r²SCAN predicts that CaSn2Zn2 (Fmmm) has a mean atomic volume of 23.3 Å^3/atom. SG4 predicts that CdHgMg2Te8Zn4 (Amm2) has a mean atomic volume of 30.7 Å^3/atom. In the lab, BaCrO4 (Pnma) shows a volume of 15.38 Å³/atom (diffraction). PBEsol predicts that BaCrO4 (I41/amd) has a mean atomic volume of 17.5 Å^3/atom. r²SCAN gives TiTa (Cmmm) a mean atomic volume of 17.6 Å^3/atom. SevenNet-0 (machine-learned potential) gives Co8NbRu4TaW2 (I4mm) a mean atomic volume of 13.0 Å^3/atom. HSE06 gives CsKO8Br2 (R-3m) a mean atomic volume of 19.6 Å^3/atom. PBEsol predicts that SrCa2Au (P4mm) has a mean atomic volume of 33.4 Å^3/atom. SevenNet-0 (machine-learned potential) predicts that Cu2SnTe3 (Cc) has a mean atomic volume of 29.5 Å^3/atom. HSE06 gives CsK3Li2Sb2 (Pm) a mean atomic volume of 37.8 Å^3/atom. r²SCAN gives OS7Sn4 (R3m) a mean atomic volume of 22.4 Å^3/atom. PBEsol gives Ag2BaS4V (I222) a mean atomic volume of 22.4 Å^3/atom. r²SCAN predicts that N6ScY2Zr3 (C2/m) has a mean atomic volume of 12.7 Å^3/atom. SevenNet-0 (machine-learned potential) predicts that La2ZnCd2Ga2 (Cm) has a mean atomic volume of 23.9 Å^3/atom. PET-OMAD-S+D3(BJ) (machine-learned potential) gives La8P8SSe7 (Pm) a mean atomic volume of 23.1 Å^3/atom. PBEsol gives FePdPt3 (Cm) a mean atomic volume of 14.4 Å^3/atom. SevenNet-l3i5+D3(BJ) (machine-learned potential) gives Cd5SSe2Te2 (Imm2) a mean atomic volume of 30.1 Å^3/atom. PBEsol predicts that Hg2Se4TeZn3 (R3m) has a mean atomic volume of 26.0 Å^3/atom. PET-OMAD-S (machine-learned potential) predicts that Pb4SSe2Te (P21/m) has a mean atomic volume of 28.9 Å^3/atom. LDA predicts that TaTe3 (P21/m) has a mean atomic volume of 26.1 Å^3/atom. In experiments on TiCo3 (Pm-3m), the volume is 11.80 Å³/atom (diffraction). MACE-MPA-0 (machine-learned potential) predicts that D019 TiCo3 (P63/mmc) has a mean atomic volume of 11.8 Å^3/atom. r²SCAN gives Ca2CdHgGe2 (P-4m2) a mean atomic volume of 23.8 Å^3/atom. SOGGA predicts that GeLaZn (I-4m2) has a mean atomic volume of 22.1 Å^3/atom. EAM (force field) predicts that CoNiCu4 (P3m1) has a mean atomic volume of 11.6 Å^3/atom. PET-OMAD-S (machine-learned potential) gives AgTaSeS2 (Cmcm) a mean atomic volume of 19.2 Å^3/atom.